elpasolite Rb2KInF6, (001)-plane biaxial strain: +3.6%, cell clamped out of plane | PBE | calculated direct band gap: 5.299 eV
ScYAlN3 [P3m1] | PBEsol | calculated direct band gap: 1.393 eV
3R-MoS2 [R3m], -1% biaxial strain in the (0001) plane | PBE+D3(BJ) | calculated direct band gap: 1.894 eV
ZrSnS2Se2, 2D sheet, uniaxially strained by +2% along a shortest lattice vector | HSE03 | calculated direct band gap: 0.985 eV
InBiSb4Se6Te3, 2D sheet, strained +1.2% along both in-plane axes | PBEsol | calculated direct band gap: 0.874 eV
rock-salt KCl [Fm-3m] | PBE0@PBE | calculated direct band gap: 7.098 eV; vs expt.: band gap 8.68 eV (from Wannier series limit, n=1 and 2 lines, optical exciton series)
KTlBr2 [P-3m1] | LDA | calculated direct band gap: 2.860 eV
Ca2OF2 [Cmmm], at 4.5 GPa | HSEsol | calculated direct band gap: 4.975 eV
GeO2 [I41/amd], at the lattice parameters of TiO2 | GLLB-SC | calculated direct band gap: 3.829 eV; vs expt.: unstrained GeO2 (rutile, P42/mnm): band gap 4.68 eV (10 K, optical absorption)
HfPtS4 [P2/m], (100) in-plane biaxial strain of +2% | GW (G0W0 from LDA) | calculated direct band gap: 1.397 eV
Sn4S7Se [P3m1], -1.2% biaxial strain in the (0001) plane | HSE06@PBE | calculated direct band gap: 1.959 eV
Ba2TiSnO6 [Fm-3m], (001)-plane biaxial strain: +1.6%, cell clamped out of plane | PBE0 | calculated direct band gap: 5.074 eV
Tl2ClBr [Amm2] | HSE06@PBE | calculated direct band gap: 2.605 eV
CsPt2S3 [R-3m] | AM05 | calculated direct band gap: 1.301 eV
BN [Fmm2], under an applied pressure of 2 GPa | AM05 | calculated direct band gap: 4.455 eV; vs expt.: BN (hexagonal layered, P63/mmc): smallest direct gap 6.36 eV (film, 300 K, photocurrent excitation spectroscopy)
Bi2Te2S [R-3m], +1.6% biaxial strain in the (0001) plane, other dimensions held | HSE06 | calculated direct band gap: 0.401 eV; vs expt.: unstrained Bi2Te2S (R-3m): band gap 0.22 eV (polycrystal, from the Seebeck coefficient against temperature)
InAlP2 [R3m], (0001)-plane biaxial strain: +2%, cell clamped out of plane | HSE03 | calculated direct band gap: 1.670 eV; vs expt.: Al0.5In0.5P (alloy, F-43m): smallest direct gap 2.61 eV (film, 6e+17 carriers per cm³, p-type cladding layer in laser structure, photoreflectance)
AlBN2 [P3m1] | HSE06@PBE | calculated direct band gap: 6.454 eV
wurtzite AlAs [P63mc], +3% biaxial strain in the (0001) plane, other dimensions held | PBE0 | calculated direct band gap: 2.724 eV; vs expt.: unstrained AlAs (zincblende, F-43m): smallest direct gap 3.02 eV (300 K, earlier measurement quoted from literature)
Be2Cd2Se3Te [P3m1] | HSE06@PBE | calculated direct band gap: 2.027 eV
HYO2 [Pmn21] | HSE06@PBE | calculated direct band gap: 6.582 eV
W2TeO9 [Cmmm] | HSE06@PBE | calculated direct band gap: 3.097 eV
Hf3S4Se2 [P3m1] | GW (G0W0 from PBE) | calculated direct band gap: 2.247 eV
MgZn3O4 [P3m1], +4.5% uniaxial strain along [0001], other dimensions held | PBEsol0 | calculated direct band gap: 3.354 eV; vs expt.: MgZn3O4 (alloy, P63mc): band gap 3.83 eV (film, optical absorption)